crystal	space group	method	remark	formation energy [eV/atom]	observed
C2GeSi9	P3m1	PET-MAD-S 1.6 (machine-learned potential)	-	0.30	-
Nb2MoAl9	Fmmm	BLYP	doubtful: it includes the strain energy of another functional's geometry	-0.36	-
MgZn2Ga3	Cmmm	PBEsol+D3(BJ)	-	-0.06	-
Mg2HgTe3	Cc	PBEsol	-	-0.59	-
SrLaAgIn	F-43m	BEEF-vdW	-	-0.37	-
SrCa2Si	P4/mmm	PBEsol	-	-0.17	-
TiNi2In	Fm-3m	LAK	-	-0.27	formation enthalpy = -114 kJ/mol (298 K, direct reaction calorimetry)
Ba2ZnPb	Fm-3m	r²SCAN	-	-0.52	-